Calculations on CrMnO4 in P2_1/m (+1.6% [001] uniaxial strain) with PBE+U yield a largest spin moment on one atom of 3.117 μB. With rSCAN, we obtain for α-BiFeO3 (+3% [0001] uniaxial strain, lateral dimensions fixed) (remark: not the ground state) a largest spin moment on one atom of 4.116 μB, an energy relative to the unstrained cell of 4.288 meV/atom and a uniaxial stress, positive in tension of 3.843 GPa. In the lab, unstrained BiFeO3 (perovskite, R3c) shows an ordered moment of 3.7 μB (for Fe, neutron diffraction). Calculations on NaLiMnF4 in P4_122 with r2SCAN yield a largest spin moment on one atom of 4.610 μB. Calculations on Li2NiW2O8 in P-1 ((010) in-plane biaxial strain of -1.5%) with HSE06 yield a largest spin moment on one atom of 1.715 μB. In the lab, Li2NiW2O8 (P-1) shows an ordered moment of 1.8 μB (for Ni, at 1.5 K, by neutron diffraction, on a powder). With r2SCAN, we obtain for Ba2SbVO6 in Pm (remark: doubtful: the k-mesh, or the interpolation on it, may be too coarse) a largest spin moment on one atom of 0.448 μB. Calculations on Rb6TiCrO7 in Pc with r2SCAN yield a largest spin moment on one atom of 1.820 μB. With PBE, we obtain for CrNbO4 in I-4m2 a largest spin moment on one atom of 2.760 μB. With PBE, we obtain for BaMnSb2 in I4/mmm a largest spin moment on one atom of 3.770 μB. Experiment gives it an ordered moment of 3.95 μB (for Mn, at 4 K, by neutron diffraction, on a single crystal). Calculations on a two-dimensional crystal of SnGeRhVTe6 with r2SCAN yield a largest spin moment on one atom of 1.951 μB. Calculations on Eu5CuSb3 in P6_3/mcm with PBE+U yield a largest spin moment on one atom of 6.750 μB. With PBE+U, we obtain for BaCdFe4O8 in Imm2 a largest spin moment on one atom of 4.120 μB. With TPSS, we obtain for triclinic CuWO4 in P-1 a largest spin moment on one atom of 0.639 μB. Measurements on CuWO4 (P-1) find an ordered moment of 0.67 μB (for Cu). With AM05, we obtain for LiMnSb2 in P4/nmm (on the lattice of MgMnSb2) a largest spin moment on one atom of 3.414 μB. With PBE, we obtain for a two-dimensional crystal of CoPS3 a largest spin moment on one atom of 0.147 μB. Calculations on KCuMnF6 in P-1 with r2SCAN yield a largest spin moment on one atom of 3.700 μB. With PBE, we obtain for MnSe in P6_3/mmc ((10-10) in-plane biaxial strain of +0.5%) a largest spin moment on one atom of 3.899 μB. With PBE, we obtain for a sheet of CrSiTe3 (+3% biaxial strain in its plane) a largest spin moment on one atom of 3.116 μB, an energy relative to the unstrained cell of 15.86 meV/atom and a mean in-plane stress, positive in tension of 1.994 N/m. With r2SCAN, we obtain for Ba3ZnV2O9 in P-3m1 a largest spin moment on one atom of 0.000 μB. Calculations on Mn4NiO5 in Amm2 with r2SCAN yield a largest spin moment on one atom of 4.500 μB. With r2SCAN, we obtain for Cd3V2O7 in Cmc2_1 a largest spin moment on one atom of 1.050 μB. Calculations on Ba4TiCr3O12 in Cmmm with r2SCAN yield a largest spin moment on one atom of 2.250 μB. With r2SCAN, we obtain for LaGdV2O6 in P4/mmm (under 4 GPa) (remark: not the ground state) a largest spin moment on one atom of 6.963 μB. With WC, we obtain for cubic perovskite KMnF3 in Pm-3m a largest spin moment on one atom of 4.384 μB. In experiments on it, the ordered moment is 5.1 μB (perovskite, for Mn, neutron diffraction). With r2SCAN, we obtain for ZnCrFeO4 spinel in Imma a largest spin moment on one atom of 4.120 μB. Calculations on Eu3Pd12Ag8P6 in Fm-3m with PBE+U yield a largest spin moment on one atom of 6.740 μB. Calculations on Na11Li3Ni2O9 in P1 with r2SCAN yield a largest spin moment on one atom of 1.640 μB. Calculations on a two-dimensional crystal of MnBi2Te4 with WC yield a largest spin moment on one atom of 4.278 μB. Calculations on InCrO3 in R3c ((11-20) in-plane biaxial strain of -1%) with PBE yield a largest spin moment on one atom of 2.699 μB, an energy relative to the unstrained cell of 2.052 meV/atom and a mean in-plane stress, positive in tension of -2.760 GPa. Experimentally, InCrO3 (Pnma) has an ordered moment of 2.5 μB (for Cr, at 1.5 K, by neutron diffraction, on a polycrystal). With HSE06, we obtain for Ni2NBr in P-6m2 (under 10 GPa) a largest spin moment on one atom of 1.556 μB. Calculations on CrNiAg4 in P6222 with PBE yield a largest spin moment on one atom of 3.480 μB. Calculations on Cr4Al13As4 in F-43m with PBE yield a largest spin moment on one atom of 0.000 μB. Calculations on Be15Hf6Co8 in Fm-3m with PBE yield a largest spin moment on one atom of 0.000 μB.